DFT results

At the DFT (PBEsol) level, monoclinic ordered Rb4PtAs1.5P0.5 [Cm, no. 8] shows an atomic volume of 38.3 Å3/atom.
At the HSE12s level, orthorhombic Ti2CoNi3Al10 [Amm2, no. 38] shows an atomic volume of 13.5 Å3/atom.
According to DFT (r2SCAN), tetragonal NaGaO2 [I-42d, no. 122] has an atomic volume of 12.9 Å3/atom. Measurements on NaGaO2 (Pna21) find a volume of 13.12 Å³/atom (diffraction).
According to PET-MAD-S 1.6 (machine-learned potential), orthorhombic Au8In2Ge [Immm, no. 71] has an atomic volume of 19.1 Å3/atom.
According to PET-OMat-S (machine-learned potential), cubic ordered Mg0.5Cd1.5Ge [Pn-3m, no. 224] has an atomic volume of 23.6 Å3/atom.
At the PET-OMAD-S (machine-learned potential) level, rhombohedral TiNbMo4Ru2 [R-3m, no. 166] shows an atomic volume of 15.0 Å3/atom.
According to DFT (PBEsol), orthorhombic ZrNi2Cu3 [Cmmm, no. 65] has an atomic volume of 12.9 Å3/atom.
According to SevenNet-0 (machine-learned potential), hexagonal Zr12C6As2PSe3 [P-62m, no. 189] has an atomic volume of 16.6 Å3/atom.